DFT results

DFT (r2SCAN) predicts that GaAl in Pm has a V/N of 16.6 Å3/atom.
DFT (PBEsol) gives Al<sub>4</sub>Ni<sub>3</sub> in C2/m, #12 a V/N of 14.0 Å3/atom.
PET-OMat-S (machine-learned potential) gives Zn<sub>3</sub>Cd<sub>2</sub>S<sub>3</sub>Se<sub>2</sub> in R3m, #160 a V/N of 23.9 Å3/atom.
r2SCAN+D3(BJ) predicts that TaIrTe4 in Pmn21 has a V/N of 26.6 Å3/atom.
DFT (PBE) predicts that Na3LiH4 in Pm-3m has a V/N of 12.8 Å3/atom.
MACE-MPA-0 (machine-learned potential) gives InY<sub>3</sub>O<sub>6</sub> in Pc, #7 a V/N of 14.1 Å3/atom.
DFT (PBE) gives Ag in Fm-3m, #225 a V/N of 17.8 Å3/atom. As measured, Ag (Fm-3m) has a volume of 17.05 Å³/atom (293 K, diffraction).
PBE+D3(BJ) gives TaWSe4 in Cm a V/N of 20.4 Å3/atom.
DFT-LDA gives VSc<sub>2</sub>N<sub>3</sub> in P-3m1, #164 a V/N of 9.8 Å3/atom.
vdW-DF2 gives tetragonal NbLaO<sub>4</sub> a V/N of 15.3 Å3/atom. In the lab, NbLaO4 (C2/c) shows a volume of 13.95 Å³/atom (diffraction).
rev-vdW-DF2 gives FePS3 in C2/m a V/N of 18.6 Å3/atom. In experiments on it, the volume is 19.73 Å³/atom (diffraction).
SevenNet-l3i5 (machine-learned potential) gives Ta3Hf2MnSb2 in Pm a V/N of 19.1 Å3/atom.
DFT (PBEsol) predicts that alpha-quartz SiO<sub>2</sub> in P3<sub>2</sub>21, #154 has a V/N of 12.9 Å3/atom. Experimentally, it has a volume of 12.58 Å³/atom (diffraction).
rigid-ion Morse (force field) gives α-quartz GeO2 in P3121 a V/N of 16.6 Å3/atom. When it is measured, the volume is 13.54 Å³/atom (298 K, diffraction).
DFT-LDA predicts that ZrMo2N3 in P6322 has a V/N of 10.3 Å3/atom.
PBEsol+D3(BJ) gives Mg<sub>4</sub>Pb<sub>2</sub>I<sub>11</sub>Br in Pm, #6 a V/N of 32.5 Å3/atom.
DFT (PBE) gives Bi<sub>2</sub>Sr<sub>4</sub>O in I4/mmm, #139 a V/N of 32.3 Å3/atom.
EAM (force field) gives L11 CuNi in R-3m, #166 a V/N of 11.4 Å3/atom.
DFT (PBE) gives Cd<sub>4</sub>RbP<sub>3</sub> in C2/m, #12 a V/N of 26.0 Å3/atom.
DFT (PBEsol) gives Cu<sub>2</sub>CdMgO<sub>4</sub> in Pm, #6 a V/N of 12.3 Å3/atom.
SevenNet-l3i5+D3(BJ) (machine-learned potential) gives ZnSnO2 in Cm a V/N of 16.5 Å3/atom.
PBE+D3(BJ) predicts that TiSSe in P3m1, #156 has a V/N of 19.3 Å3/atom.
AM05 gives Sn<sub>3</sub>SiGe<sub>4</sub> in P-43m, #215 a V/N of 26.9 Å3/atom.
DFT (PBE) predicts that hcp Ru in P6<sub>3</sub>/mmc, #194 has a V/N of 13.8 Å3/atom. In experiments on Ru (P63/mmc), the volume is 13.55 Å³/atom (diffraction).
TPSS gives SnGeO<sub>4</sub> in I4<sub>1</sub>md, #109 a V/N of 11.1 Å3/atom.
SevenNet-l3i5 (machine-learned potential) predicts that LuYGe<sub>2</sub>O<sub>7</sub> in C2, #5 has a V/N of 14.1 Å3/atom.
MACE-MPA-0+D3(BJ) (machine-learned potential) predicts that Cd3ZnTeSSe2 in No. 8 has a V/N of 27.7 Å3/atom.
PET-MAD-S 1.6 (machine-learned potential) gives Al<sub>5</sub>In<sub>2</sub>AsSb<sub>4</sub>P<sub>2</sub> in Cm, #8 a V/N of 27.0 Å3/atom.
DFT (r2SCAN) predicts that Ga<sub>3</sub>AlCd<sub>2</sub>Se<sub>8</sub> in C2, #5 has a V/N of 26.1 Å3/atom.
rev-vdW-DF2 gives Ga<sub>2</sub>TeS in R3m, #160 a V/N of 26.2 Å3/atom.
DFT (PBEsol) predicts that AgTe2Se in I4/mmm has a V/N of 24.7 Å3/atom.
SevenNet-0 (machine-learned potential) predicts that TiZrPb<sub>2</sub>O<sub>6</sub> in I4mm, #107 has a V/N of 14.2 Å3/atom.